Calculated properties

B3PW91 gives Rb2GeF4Br2 (I4/mmm) (+0.75% biaxial strain in the (100) plane) a calculated smallest direct gap of 5.765 eV.
DFT-r2SCAN predicts that monoclinic lanthanum yttrium oxide (P2/m) has a volume of 15.1 Å³ per atom.
DFT-r2SCAN predicts that alpha-titanium (P6_3/mmc) (biaxially strained by +1.2% in the (10-10) plane) has a lattice constant c of 4.690 Å, a density of 4.531 g/cm³, a mean distance to the nearest neighbour of 2.890 Å, a shortest distance from Ti to its first shell of neighbours of 2.890 Å, a longest distance from Ti to its first shell of neighbours of 2.971 Å and a strain normal to the (10-10) plane of -0.975 %. Experiment gives unstrained Ti (α (hcp), P63/mmc) a = 2.95, c = 4.681 Å (XRD). Experiment gives unstrained Ti (α, hcp, P63/mmc) a density of 4.51 g/cm³ (293 K).
DFT-r2SCAN predicts that tetragonal As4 Be1 Ge1 Mn1 Si1 (I-4) has a lowest optical phonon at the zone centre (negative if imaginary) of 91.20 cm⁻¹.
DFT-HSE06 predicts that NaLi3Be2S4 (Cm) has an energy of formation of -1.25 eV per atom.
DFT-HSE06 predicts that monoclinic In2 La1 Sb1 Te6 (Pm) has a calculated smallest direct gap of 1.373 eV.
PET-OMAD-S (machine-learned potential) predicts that orthorhombic Be2 Cd1 S1 Te2 (C222) has a bulk modulus of 63 GPa.
DFT (LDA) predicts that Hg2Cd2SeTe3 (Fmm2) has an energy of formation of -0.28 eV per atom.
DSH predicts that tetragonal ordered Sr0.5Ca0.5O (P4/mmm) (external pressure of 8 GPa) has a calculated smallest direct gap of 6.408 eV.
HSE06+D3(BJ) predicts that monoclinic ordered MoTe0.5Se1.5 (C2/m) has a calculated band gap of 0.92 eV. In experiments on MoTe0.5Se1.5 (alloy, P63/mmc), the optical gap is 1.42 eV (1 layer, photoluminescence peak).
DFT-r2SCAN predicts that orthorhombic ordered Ga0.75Al0.25As0.5Sb0.5 (Cmm2) has a lowest optical phonon at the zone centre (negative if imaginary) of 65.99 cm⁻¹, a mean lattice thermal conductivity at 300 K of 25.72 W/(m K) and a mean lattice thermal conductivity at 300 K with a single isotope of each element of 26.20 W/(m K).
DFT (LDA) predicts that tetragonal Lu1 Sc1 Te1 (P4/nmm) has a volume of 22.4 Å³ per atom.
SOGGA predicts that monoclinic barium metaniobate (C2/m) has a lowest optical phonon at the zone centre (negative if imaginary) of 84.33 cm⁻¹.
DFT-PBEsol predicts that cubic As1 Ru1 Ta1 (F-43m) has a hole mass (harmonic mean over directions) of 0.625 m_e, a shear modulus (Hill average) of 71.08 GPa, a Young's modulus (Hill average) of 191.6 GPa, an elastic constant C11 of 284.7 GPa and an elastic constant C12 of 172.7 GPa.
DFT-PBEsol predicts that ScNi2Ge2 (I4/mmm) has a calculated band gap of 0.00 eV.
vdW-DF-C09 predicts that rhombohedral Ag3 Au1 Ca2 (R-3m) has an energy of formation of -0.39 eV per atom.
DFT-HSE06 gives tetragonal Au1 Ba4 C2 Na1 O10 (I-42m) (external pressure of 12 GPa) a calculated smallest direct gap of 4.582 eV.
DFT-HSE06 gives monoclinic Cr1 Se4 V1 (P2/m) (remark: doubtful: it includes the strain energy of another functional's geometry) an energy of mixing from VSe2 and CrSe2 in the P-3m1 structure of -14.83 meV/atom.
rVV10 gives ZrV2S4Se2 (P-3m1) (-0.75% biaxial strain in the (0001) plane) a lattice constant a of 3.481 Å, a lattice constant c of 17.67 Å, a density of 4.293 g/cm³, a mean distance to the nearest neighbour of 2.482 Å, a shortest distance from V to its first shell of neighbours of 2.390 Å and a longest distance from V to its first shell of neighbours of 2.569 Å.
MS-B86bl predicts that Mg2AgInSe4 (I-42m) has a mean electron mass of 0.16 electron masses.
DFT-PBEsol gives orthorhombic Ir2 Ta1 Ti3 (Cmmm) a lowest optical phonon at the zone centre (negative if imaginary) of 105.2 cm⁻¹, an electron-phonon coupling constant λ of 0.358 and an electrons' mean free path at 300 K of 9.391 nm.
r2SCAN+D3(BJ) gives tetragonal indium arsenide (P4/nmm) a lowest optical phonon at the zone centre (negative if imaginary) of 57.92 cm⁻¹.
WC gives tetragonal Mn3 Pt2 (P4/mmm) (+2% [100] uniaxial strain) (remark: not the ground state; doubtful) a net moment of 1.83 μB per atom.
EAM (force field) predicts that monoclinic Cu2 Ni3 Pt1 (C2/m) has a bulk modulus of 185 GPa.
DFT (LDA) predicts that PbGeSi4 (Cm) has a volume of 22.2 Å³ per atom.
WC predicts that orthorhombic tridymite (silica) (C222_1) (biaxially strained by -1% in the (100) plane) has a calculated smallest direct gap of 6.123 eV. Measurements on unstrained SiO2 (P42/mnm) find an optical gap of 8.75 eV (single crystal, 290 K, optical absorption threshold).
DFT-HSE06 predicts that tetragonal Ba1 Mg1 O8 W2 (I-4m2) has a density of 5.554 g/cm³, a mean distance to the nearest neighbour of 1.889 Å, a lattice constant a of 7.578 Å, a lattice constant c of 6.845 Å and a mean distance from the Mg site to its 8 nearest neighbours of 2.538 Å.
DFT-HSE06 gives MnPt3 (Pm-3m) (on the lattice of MnFe3) a lowest optical phonon at the zone centre (negative if imaginary) of 152.5 cm⁻¹.
Hartree-Fock gives tetragonal Al1 B1 Cu2 Se4 (I-4) (remark: doubtful: it relaxed to a cell whose proportions differ from the given one's by over 8%) a calculated band gap of 9.20 eV.
DFT-r2SCAN predicts that Nb2CuC (R-3m) (on the lattice of Nb2AuC) has a lowest optical phonon at the zone centre (negative if imaginary) of 84.52 cm⁻¹.
DFT-PBEsol gives trigonal Cs1 H6 In1 Li1 Rb1 (P3m1) (biaxially strained by -0.8% in the (0001) plane) a static permittivity of 10.4.
DFT-PBEsol gives cubic Mo3 Ti1 (Fm-3m) a bulk modulus of 238 GPa.